DFT results

At the DFT-HSE06 level, monoclinic TlF3·H2O (Cm, monoclinic) shows a theoretical band gap of 4.03 eV. At the r2SCAN+D4 level, tetragonal Bi3Au2La5Sb2 (I4/mmm, tetragonal) shows a bulk modulus of 57 GPa. At the DFT-r2SCAN level, α2-ZnAu3 shows a bulk modulus of 144 GPa. According to DFT-r2SCAN, the (110) surface of tetragonal Zr3GeO8 (I-42m, tetragonal) has a surface energy of 1.59 J/m2. According to DFT-HSE06, tetragonal AlRbTe2 (I4/mcm, tetragonal) has a theoretical band gap of 2.57 eV. According to DFT-HSE06, monoclinic GaCsSe2 (C2/c, monoclinic) has a theoretical band gap of 3.50 eV. According to DFT-r2SCAN, trigonal actinium oxide (P-3m1, trigonal) has a volume of 18.3 Å³/atom. Experimentally, it has a volume of 18.16 Å³/atom (diffraction). At the r2SCAN+rVV10 level, the (31-1) surface of monoclinic AgLiF4 (C2/c, monoclinic) shows a surface energy of 0.47 J/m2. According to r2SCAN+rVV10, CsRbWMo2Tc3Sb3Se3 (P21/m) has an elongation of the equilibrium shape of 3.81, a flatness of the equilibrium shape of 1.06, a share of the equilibrium shape on its main form of face of 29 % and a formation energy of a 5 nm particle of -0.396 eV per atom. At the DFT-r2SCAN level, orthorhombic Pt2NiP6 (Pbca, orthorhombic) shows a shear modulus of 127 GPa and a Young's modulus of 306 GPa. At the DFT-r2SCAN level, the (001) surface of tetragonal WTi4C5 (I4/m, tetragonal) shows a work function of 3.89 eV. According to DFT-r2SCAN, a neutral O monovacancy (V_O) in double perovskite lanthanum magnesium titanate (O-rich) has a formation energy of 6.52 eV. At the r2SCAN+U level, orthorhombic HfSc2CoO6 (Ibca, orthorhombic) shows a volume of 11.8 Å³/atom. According to DFT-r2SCAN, rhombohedral Sn4SbTe2 (R-3m, rhombohedral) has a volume of 32.4 Å³/atom. According to DFT-r2SCAN, monoclinic SnBaO2 (P21/c, monoclinic) has a net magnetic moment of 0.00 μB/atom. At the DFT-r2SCAN level, the (100) surface of BaTb2S4 (Pnma) (remark: 4f levels left out) shows an ionization energy of 4.77 eV. According to r2SCAN+rVV10, half-Heusler HfIrSb (F-43m) has a density of 13.23 g/cm³, an energy above competing phases of -269 meV/atom and a cohesive energy of 6.72 eV/atom. At the the study of doping limits (r2SCAN, against HSE06's band edges) level, Ag2InGaO4 (P-3m1) shows a p-type doping limit above the valence-band top of -0.58 eV and a n-type doping limit below the conduction-band bottom of -0.29 eV. According to DFT-PBEsol, the (100) surface of KMo4O6 (P4/mbm) has a work function of 5.01 eV. According to DFT-r2SCAN, the (11-22) surface of trigonal Re23Zr4Sc9 (P31m, trigonal) has a surface energy of 2.77 J/m2. According to r2SCAN+rVV10, K2CaSnO4 (Pbcm) has a volume of 14.6 Å³/atom. According to DFT-r2SCAN, Fe7Ni8Ge8 (F-43m) has a bulk modulus of 141 GPa. According to r2SCANh, triclinic Ir15YLa16O48 (P-1, triclinic) has a formation energy of -2.37 eV/atom. At the r2SCAN+rVV10 level, rhombohedral Sc15Rb7S18 (R-3, rhombohedral) shows a density of 2.63 g/cm³, an energy above competing phases of 57 meV/atom, a cohesive energy of 4.96 eV/atom and a states at Fermi level of 0.46 per eV per atom. According to r2SCAN+rVV10, orthorhombic SnCaN2 (Pna21, orthorhombic) has a volume of 16.3 Å³/atom. According to r2SCAN+rVV10, tetragonal Ru2Mg2Ca3Si2 (I4/mmm, tetragonal) has a bulk modulus of 47 GPa. At the DFT-r2SCAN level, monoclinic germanium arsenide (C2/m, monoclinic) shows a volume of 26.7 Å³/atom. At the DFT-r2SCAN level, La3Cu4Sn4 (Immm) shows a formation energy of -0.58 eV/atom. According to r2SCAN+rVV10, tetragonal TiZnNa2Se4 (I-42m, tetragonal) has a mean surface energy of the equilibrium shape of 0.35 J/m², a share of the equilibrium shape on its main form of face of 38 %, a flatness of the equilibrium shape of 1, an elongation of the equilibrium shape of 2.09, a sphericity of the equilibrium shape of 0.88 and a formation energy of a 5 nm particle of -1.071 eV per atom. According to DFT-r2SCAN, tetragonal RhSrGe3 (P4/nmm, tetragonal) (remark: the magnetic order is undecided) has a net magnetic moment of 0.00 μB/atom. At the DFT-r2SCAN level, orthorhombic Lu2BaSe4 (Cmcm, orthorhombic) shows a formation energy of -2.20 eV/atom. According to r2SCAN+rVV10, the (21-31) surface of rhombohedral ordered Sn0.75Ge0.25Te (R3m, rhombohedral) has a surface energy of 0.40 J/m2.